Nb3Se in Pm-3n
functional: MS-PBEl
volume: 16.8 Å^3/atom

Co3GaMg2 in R-3m, -2% biaxial strain in the (0001) plane
functional: r2SCAN+rVV10
volume: 13.4 Å^3/atom

InPS3Se in P1, -1.5% uniaxial strain along [001]
functional: r2SCAN meta-GGA
volume: 25.8 Å^3/atom

AsGaIn3PSb2 in Cm
functional: SG4
volume: 28.9 Å^3/atom

B2 AlPt in Pm-3m
functional: DFT (PBEsol)
volume: 14.3 Å^3/atom

rhombohedral MoS2
functional: LDA+SOC
volume: 16.9 Å^3/atom
experimental value: volume = 17.73 Å³/atom (diffraction)

B7N2P4As in R3m
functional: DFT (PBEsol)
volume: 10.3 Å^3/atom

Ta7Ti in P4/mmm
functional: DFT (PBEsol)
volume: 17.5 Å^3/atom

CHf3N3Zr in Amm2
functional: DFT (PBEsol)
volume: 11.7 Å^3/atom

ClN2Sr2 in C2/c, -3% biaxial strain in the (001) plane
functional: MACE-MPA-0 (machine-learned potential)
volume: 19.9 Å^3/atom

BiS2Tl in R-3m, at 0.5 GPa
functional: DFT (PBEsol)
volume: 25.9 Å^3/atom
experimental value: BiS2Tl (R-3m) at ambient pressure: volume = 26.59 Å³/atom (295 K, diffraction)

N3Sb2Ta in P4/mmm
functional: r2SCAN meta-GGA
volume: 14.3 Å^3/atom

AlZn3 in R-3m
functional: r2SCAN meta-GGA
volume: 14.8 Å^3/atom

AlNb8 in Fmmm
functional: HSE06 hybrid DFT
volume: 17.6 Å^3/atom

Ta4As5P3 in P1
functional: PET-OMAD-S (machine-learned potential)
volume: 16.9 Å^3/atom

C3In2N6 in R32
functional: TPSSh
volume: 14.6 Å^3/atom

GaRbTe2 in I4/mcm
functional: HSE06 hybrid DFT
volume: 35.2 Å^3/atom

Cd7STe6 in R-3m
functional: r2SCAN meta-GGA
volume: 26.9 Å^3/atom

Ag2RhSc in I4/mmm
functional: DFT-LDA
volume: 15.8 Å^3/atom

Al2As3Ga in P3m1, +2.4% biaxial strain in the (11-20) plane
functional: DFT (PBEsol)
volume: 23.8 Å^3/atom

IrNiSb in P4/nmm
functional: r2SCAN meta-GGA
volume: 15.5 Å^3/atom

LiSbS in C2/m, at 3 GPa
functional: r2SCAN meta-GGA
volume: 21.3 Å^3/atom

N2Nb3 in R-3c
functional: r2SCAN meta-GGA
volume: 12.4 Å^3/atom

Al2In2N2PAs in Pmm2, +1% biaxial strain in the (100) plane
functional: DFT (PBEsol)
volume: 17.8 Å^3/atom

AgO4Sr2 in I4/mmm
functional: HSE06 hybrid DFT
volume: 14.4 Å^3/atom

GaN, +1% biaxial strain in the (11-20) plane
functional: r2SCAN meta-GGA
volume: 11.5 Å^3/atom
experimental value: unstrained GaN (P63mc): volume = 11.52 Å³/atom (diffraction)

Al3Ga2InSb6 in P3m1, at 4 GPa
functional: BEEF-vdW
volume: 29.3 Å^3/atom

Sc3NbO in Pm-3m
functional: r2SCAN meta-GGA
volume: 17.3 Å^3/atom

AgBaGa3 in I4mm
functional: PET-OMAD-S (machine-learned potential)
volume: 22.2 Å^3/atom

Br2GaI in C2/m, at 2 GPa
functional: r2SCAN+D3(BJ)
volume: 32.5 Å^3/atom

BaBi2LaPt2 in P-3m1
functional: r2SCAN meta-GGA
volume: 29.3 Å^3/atom

HgMgS2 in P-4m2, at 1 GPa
functional: DFT (PBEsol)
volume: 23.5 Å^3/atom